{"compound": "S", "space_group": "Cmme", "method": "HSE06+D3", "computed band gap [eV]": 1.85, "experiment": "S (orthorhombic, Fddd): band gap = 2.6 eV"}
{"compound": "beta-ZnMoO4", "method": "vdW-DF-cx", "computed band gap [eV]": 2.35, "experiment": "band gap = 3.22 eV (wolframite)"}
{"compound": "monoclinic Rb2Li2SnO4", "space_group": "C2/m", "method": "HSE06", "computed band gap [eV]": 4.30}
{"compound": "tetragonal LaAgMo2O8", "space_group": "I-4", "system": "biaxial ε_∥ = +3%, (001) plane", "method": "r2SCAN", "computed band gap [eV]": 2.89}
{"compound": "CaNb2Pt2", "space_group": "I4/mmm", "method": "HSE06", "computed band gap [eV]": 0.00}
{"compound": "arsenopyrite-type FeAsTe", "system": "uniaxially strained by -3% along [010], zero transverse strain", "method": "HISS", "computed band gap [eV]": 1.82}
{"compound": "orthorhombic GaAl5P3Bi3", "space_group": "Pmm2", "method": "r2SCAN", "computed band gap [eV]": 0.00}
{"compound": "orthorhombic SiO2", "space_group": "Ibam", "system": "biaxial ε_∥ = -1.2%, (010) plane", "method": "LDA", "computed band gap [eV]": 5.64, "experiment": "unstrained SiO2 (amorphous, fused silica): band gap = 9.0 eV (298 K)"}
{"compound": "tetragonal Al2BAs3", "space_group": "I-4m2", "system": "biaxial ε_∥ = -1.5%, (001) plane", "method": "r2SCAN+D3(BJ)", "computed band gap [eV]": 1.15}
{"compound": "SiF4", "space_group": "I-43m", "system": "at 4 GPa", "method": "TASK", "computed band gap [eV]": 11.68}
{"compound": "Mg2SrWO6", "space_group": "C2/m", "method": "DD-RSH-CAM+SOC", "computed band gap [eV]": 6.01}
{"compound": "InGa2AlAs4", "space_group": "R3m", "method": "HISS+SOC", "computed band gap [eV]": 1.18}
{"compound": "orthorhombic Mg2AsN3", "space_group": "Cmc2_1", "method": "PBEsol+D3(BJ)", "computed band gap [eV]": 2.72}
{"compound": "tetragonal NaAgGa2Te4", "space_group": "I-4", "system": "biaxial ε_∥ = -1.5%, (001) plane", "method": "PBEsol", "computed band gap [eV]": 0.77}
{"compound": "rhombohedral Si3C", "space_group": "R3m", "method": "HSE03", "computed band gap [eV]": 0.00}
{"compound": "rhombohedral In4GaPAs4", "space_group": "R3m", "method": "LDA", "computed band gap [eV]": 0.00}
{"compound": "zinc-blende SiGe", "space_group": "F-43m", "system": "+1% biaxial strain in the (111) plane", "method": "WC", "computed band gap [eV]": 0.41, "experiment": "Si0.5Ge0.5 (alloy, amorphous): optical gap = 1.43 eV (film, hydrogenated a-Si,Ge:H, about 50 at.% Ge, magnetron sputtered, Tauc plot)"}
{"compound": "rhombohedral FeRu2Al", "space_group": "R-3m", "method": "PBEsol", "computed band gap [eV]": 0.00}
{"compound": "LuO2", "space_group": "Immm", "method": "HSE06", "computed band gap [eV]": 5.10}
{"compound": "monoclinic Ag2PbBr4", "space_group": "C2/m", "method": "DD-RSH-CAM", "computed band gap [eV]": 4.32}
{"compound": "monoclinic Cd2AsP3", "space_group": "C2", "method": "evGW0@PBEsol", "computed band gap [eV]": 1.09}
{"compound": "trigonal InAlP2", "space_group": "P3m1", "system": "1 GPa", "method": "HSE06", "computed band gap [eV]": 2.19, "experiment": "In0.5Al0.5P (zincblende random alloy, F-43m): smallest direct gap = 2.6 eV (film, low-temperature optical absorption)"}
{"compound": "monoclinic ScGaAu2O6", "space_group": "P2/m", "method": "r2SCANh", "computed band gap [eV]": 2.16}
{"compound": "tetragonal BaMnSn", "space_group": "P4/nmm", "method": "HSE06", "computed band gap [eV]": 0.00}